Computed values

## ZrSnO4 (#51)
r2SCAN results
static dielectric constant: 7

## MnVSi2 (#4), (100) surface, 4.6 Å film
LDA results
E_vac − E_VBM: 4.8 eV

## LiAgF2 (Pmn21), (110) surface, 8.5 Å film
HSEsol results
calculated E_gap: 3.2 eV

## MgAg2 (#63)
LDA results
electronic density of states near the Fermi level (within about 0.4 eV): 0.316 states/eV per atom

## Mo6PtAl (#200), Au_Pt, 1 in 4
PBEsol results
ΔE_sub: 1.1 eV

## Cd4TeSe3 (#215)
PBE+D3(BJ) results
Voigt–Reuss–Hill shear modulus: 12.87 GPa
Young's modulus (Voigt–Reuss–Hill average): 35.34 GPa
ΔH_mix relative to CdTe (F-43m) and CdSe (F-43m): 10.06 meV per atom
isotropic Poisson ratio (VRH): 0.373
polycrystalline P-wave velocity: 3.385 km s⁻¹
polycrystalline shear wave velocity: 1.523 km s⁻¹

## monoclinic As2Te3, (100) surface, 7.0 Å film
HSE06@PBE results
calculated E_gap: 0.9 eV
lab value: bulk As2Te3 (monoclinic, C2/m): band gap = 1.0 eV (0 K)

## Mg5AlZn2 (#38)
SevenNet-l3i5 (machine-learned potential) results
highest phonon frequency at q = 0 for the cell used in the calculation: 254.7 1/cm

## Sb2Te3 (#62)
MACE-MPA-0+D3(BJ) (machine-learned potential) results
remark: without LO-TO splitting
maximum zone-center phonon frequency (no LO-TO splitting): 157 1/cm
lab value: Sb2Te3 (R-3m): highest zone-centre phonon = 166.4 cm⁻¹ (Raman)

## TiSSe (R3m), sheet, 1 layer
LDA results
remark: doubtful
electron affinity (EA): 6.0 eV

## Nb2CuAl (#47), under -0.5% of biaxial strain in the (001) plane ({100} on the underlying tetragonal axes)
PBEsol results
electronic density of states near the Fermi level (within about 0.4 eV): 0.657 states/eV per atom

## GaAl5N6 (#157), (10-10) surface, 14.1 Å film
PBE results
E_vac − E_VBM: 5.8 eV

## TaNbO5 (#6), Ru_Ta, under +2.4% of biaxial strain in the (001) plane (on the ordered crystal's own axes), 1 in 4
PBEsol results
lattice parameter a: 3.930 Å
unit-cell parameter b: 3.945 Å
unit cell dimension c: 6.656 Å
average bond length at the dopant site (6 nearest neighbors): 1.954 Å
ΔV/V (per-atom volumes): -0.815 %

## NbFeB (#157), Vac_B^{×} (6-fold site), 27-atom cell
PBEsol results
mean radial displacement of the defect's first coordination shell (positive outward): 0.113 Å
maximum host-atom displacement Δr_max: 0.143 Å

## Co3NiCu2 (#12)
EAM (force field) results
atomic volume: 11 Å³ per atom

## AlB2-type ZrB2, (11-20) surface, 7.8 Å film
PBE results
WF: 3.9 eV
lab value: ZrB2 (P6/mmm): work function = 3.67 eV (extrapolated to 0 K; increases linearly with temperature, thermionic emission)